DFT results

[r²SCAN] NiCO3 [R-3c], neutral Ni vacancy, 40-atom cell: net spin moment of the cell = 0.000 μB, largest spin moment on one atom = 1.706 μB
[PBEsol] potassium hexafluorobromate (KBrF6) [R-3]: lattice constant a = 7.567 Å, lattice constant c = 7.327 Å, density = 3.195 g/cm³, mean distance to the nearest neighbour = 2.012 Å, shortest distance between two atoms = 1.885 Å [observed: a = 7.445, c = 7.287 Å (K[AsF6] type, single crystal, 100 K, single-crystal XRD)]
[r²SCAN] MgZn3S2Se2 [P3m1], (11-20) surface, 10.0 Å film: calculated smallest direct gap = 2.690 eV
[r²SCAN] palladium silicide (Pd2Si) [P-62m], (10-10) slab, 16.7 Å film: density of states within about 0.2 eV of the Fermi level = 0.203 states/eV per atom
[r²SCAN+rVV10] TiNbO4 [I-4m2], (100) slab, 7.8 Å film: work function = 3.79 eV
[HSE06@PBE] CdZnS2 [P3m1], (11-20) slab, 4.0 Å film: ionization potential = 7.06 eV
[PBE] Ta6InPb [Pm-3], neutral In-on-Pb antisite, 32-atom cell: mean outward shift of the defect site's first shell of neighbours = -0.032 Å, largest shift of a host atom = 0.033 Å
[PBE+D3(BJ)] wurtzite gallium antimonide [P6_3mc], (10-10) slab, 11.2 Å film: calculated band gap = 0.51 eV [observed: GaSb (P63mc): band gap = 0.84 eV (nanostructure, monochromated valence EELS onset)]